Simulation summary

Compound, Space group, Case, Theory, Remark, Result, experiment
Hf1 N8 Ru1 Zr6, #10, -, PBEsol, -, density 8.498 g/cm3; mean nearest-neighbor separation 2.219 Å; unit-cell edge length a 5.513 Å; unit-cell edge length b 3.214 Å; length of lattice vector c 10.51 Å; β (conventional cell) 99.75 degrees, -
L21 LuAu2In, -, -, r2SCAN, -, atomic volume 20.2 A^3/atom, volume = 19.84 Å³/atom (diffraction)
In1 Sb1 Se1 Te2, -, freestanding sheet, HSE06, doubtful, ionization potential 5.84 eV, -
ordered Si0.5Ge0.5, #51, "biaxial ε_∥ = +1.2%, (100) plane", MACE-MPA-0 (machine-learned potential), without LO-TO splitting, ω_max(Γ) 404 cm-1, "Si0.5Ge0.5 (diamond-type random alloy, Fd-3m): highest zone-centre phonon = 490 cm⁻¹ (film, 300 K, Raman scattering)"